In experiments on ZnTe (F-43m), the volume is 28.22 Å³/atom (diffraction). DFT-PBE gives ZnTe in F-43m a volume of 29.5 Å³/atom.
GFN1-xTB (tight binding) gives CSi3 in P3m1 a volume of 16.3 Å³/atom.
DFT (LDA) predicts that AlBN2 in P3m1 (-2.4% biaxial strain in the (0001) plane) has a volume of 7.7 Å³/atom.
PET-OMat-S (machine-learned potential) predicts that RuCoPd2Si8 in P2/m (remark: doubtful: it relaxed to a cell whose proportions differ from the given one's by over 8%) has a volume of 15.1 Å³/atom.
revPBE gives WHfO4 in Cmmm a volume of 12.4 Å³/atom.
DFT-r2SCAN predicts that ZrTa2NbN4 in Cmmm (under an applied pressure of 4.5 GPa) has a volume of 10.8 Å³/atom.
As measured, WSi2 (I4/mmm) has a volume of 13.48 Å³/atom (diffraction). DFT-r2SCAN predicts that tetragonal tungsten disilicide has a volume of 13.4 Å³/atom.
DFT-PBE gives EuCd2Sb2 in P-3m1 (under an applied pressure of 6 GPa) a volume of 26.9 Å³/atom.
Experimentally, AgZn (Pm-3m) has a volume of 15.72 Å³/atom (diffraction). MACE-MPA-0 (machine-learned potential) gives AgZn in R-3m a volume of 16.4 Å³/atom.
SevenNet-l3i5 (machine-learned potential) predicts that ordered In0.75Al0.25Sb in Pm (uniaxial strain ε = -2% along [100]) has a volume of 34.6 Å³/atom.
vdW-DF2 gives Ru2IrNi in P-6m2 a volume of 14.5 Å³/atom.
PET-MAD-S 1.6 (machine-learned potential) predicts that ordered K0.6Na0.4Cl in Immm (uniaxial strain ε = +1% along [010]) has a volume of 27.6 Å³/atom.